Calculated properties

Crystal & Symmetry & System & observed & Theory & Remark & Computed energy gap [eV] \\
\hline
tetragonal PaNa$_{4}$O$_{5}$ & No. 87 & - & - & hybrid DFT (HSE06) & - & 0.45 \\
trigonal Mn$_{2}$YO$_{6}$ & No. 162 & - & - & hybrid DFT (HSE06) & - & 0.46 \\
Sm2Ti2O7 & Fd-3m & - & band gap 3.5 eV & GW (G0W0 from r2SCAN) & 4f levels left out & 4.53 \\
marcasite-type RuSb$_{2}$ & No. 58 & geometry: r2SCAN & band gap 0.3 eV (powder, 300 K, thermal activation of conductivity) & G0W0 from r2SCAN & - & 0.38 \\
orthorhombic Ag$_{2}$BaAsS$_{4}$ & No. 23 & - & - & r2SCAN+rVV10 & - & 0.12 \\
monoclinic Fe$_{2}$La$_{3}$O$_{10}$ & No. 12 & - & - & hybrid DFT (HSE06) & - & 0.43 \\
half-Heusler BiNiY & No. 216 & - & - & GW (G0W0 from r2SCAN) & - & 0.47 \\
monoclinic Mn$_{2}$NiBi$_{3}$O$_{9}$ & No. 15 & - & - & hybrid DFT (HSE06) & - & 0.19 \\